Computed values

At the PBE0@PBE level, a free-standing 2D crystal of Hf3ZrSe5S3 shows a computed E_gap of 2.2 eV.
At the DFT-PBEsol level, the (110) surface of MnCoPdNi (Pmm2) (4.2 Å film) shows a work function Φ of 4.9 eV.
According to DFT (LDA), a neutral Se interstitial in WMoSe4 (C2/m) (24-atom cell) (remark: doubtful: the cells may differ in a second way, such as a distortion that only some of them made, so their differences needn't come from the stated change) has a computed widest DOS gap near the Fermi level EF of 0.606 eV and a computed HOMO-LUMO energy gap ΔEHL of 0.606 eV. As measured, Mo0.5W0.5Se2 (monolayer, P63/mmc) has an optical gap of 1.65 eV (monolayer, 12 K, photoluminescence).
According to DFT-PBEsol, the (10-10) NiAs-type CrTe surface (14.0 Å slab) has a mean distance to the closest neighbouring atom of 2.752 angstrom, a film thickness measured between the outermost atomic centers of 12.90 angstrom and a minimum distance between any two atoms of 2.744 angstrom.
At the PET-OMAD-S (machine-learned potential) level, the (100) surface of Pd2Au3Ag (C2/m) (11.6 Å film) shows a γ_surf of 1.2 J/m².
According to DFT-PBEsol, the (0001) α-quartz GeO2 surface (P3121) (9.5 Å slab) has a computed E_gap of 3.5 eV. Measurements on bulk GeO2 (hexagonal, quartz type, P3121) find a band gap of 6.6 eV.
According to DFT-PBEsol, GaBSb2 (P3m1) has an a of 3.966 angstrom and a lattice parameter c of 13.36 angstrom.
At the rSCAN level, the S_As defect in ScAlAs2 (R-3m) (x_S = 25%) shows a density of states within about 0.4 eV of the Fermi energy of 0.352 states/eV per atom.
According to SevenNet-l3i5 (machine-learned potential), the B_C defect (site 1 of 6) in SnSi5C6 (P3m1) (substituted fraction x = 1/18) has a substitutional energy of 1.4 eV.
According to DFT-r2SCAN, the (110) ferroelectric NaNO2 surface (15.2 Å slab) has a γ_surf of 0.2 J/m².
At the DFT-r2SCAN level, InF3 (R-3c) (remark: doubtful) shows an a of 5.298 angstrom and a lattice parameter c of 14.60 angstrom. In the lab, it shows a = 5.419, c = 14.43 Å (VF3 type).
According to DFT-PBEsol, the (11-20) Y2CoAgBi2 surface (R3m) (4.6 Å slab) has an EA of 3.5 eV.
At the DFT-PBE level, the (10-10) Mg2Zn surface (P-62m) (18.5 Å slab) shows a γ_surf of 0.7 J/m².
According to HSE06@PBE, the (110) surface of C (Fd-3m) (5.0 Å film, hydrogen-capped) has an ionization potential (IP) of 4.1 eV.
According to DFT (LDA), the N_S defect in Ga4Se3S (P3m1) (substituted fraction x = 1/4) (remark: doubtful) has a total spin magnetic moment of the cell of 0.200 Bohr magnetons and a maximum site-projected spin moment of 0.023 Bohr magnetons.
According to DFT-PBEsol, the (110) BN surface (F-43m) (7.7 Å slab) has an EA of 4.3 eV. In the lab, BN (cubic, F-43m) shows an electron affinity of -0.3 eV.